Simulation summary

Experiment gives TiO2 (rutile, P42/mnm) an electron affinity of 4 eV. The (100) surface of rutile TiO2 (P42/mnm) (13.8 Å film) was studied in HSEsol, where its conduction band minimum below the vacuum level equals 5.00 eV.

The (110) surface of CrTaO4 (I41md) (9.3 Å film) was studied in PBEsol, where its conduction band minimum below the vacuum level equals 5.16 eV.

A 2D form of PtSnS4 (P2/m) (2-layer) was studied in PBE0@PBE, where its conduction band minimum below the vacuum level equals 4.35 eV.

A 2D form of PbZnO2 was studied in AM05 (remark: doubtful), where its conduction band minimum below the vacuum level equals 1.40 eV.

A film, in (110) orientation, of HgSe (thickness ≈ 9 Å, S substituted for the outermost Se) was studied in PBEsol, where its conduction band minimum below the vacuum level equals 4.96 eV.

ordered In0.4Ga0.6As(100) (C2) (9.2 Å thin film) was studied in PBE, where its conduction band minimum below the vacuum level equals 3.92 eV.

As measured, the (110) surface of GaP (F-43m) has an electron affinity of 3.74 eV ((110) face, photoemission ionisation energy less the band gap). GaP(110) (7.8 Å thin film) was studied in PBE+D3(BJ), where its conduction band minimum below the vacuum level equals 4.11 eV.

Within PBE, wurtzite CuCl(11-20) (3.8 Å thin film) is found to have a conduction band minimum below the vacuum level of 3.28 eV.

Within r2SCAN, GaIn2NAs2(100) (Imm2) (3.9 Å thin film) is found to have a conduction band minimum below the vacuum level of 3.75 eV.

Within vdW-DF2, a 2D form of BiSbSeTe2 is found to have a conduction band minimum below the vacuum level of 4.50 eV.

Within r²SCAN+rVV10, a 2D form of PtSnS2Se2 (C2/m) (1-layer) is found to have a conduction band minimum below the vacuum level of 4.84 eV.

ordered Mg0.5Zn0.5Te(11-20) (P3m1) (6.6 Å thin film) was studied in PBE+D3, where its conduction band minimum below the vacuum level equals 2.91 eV.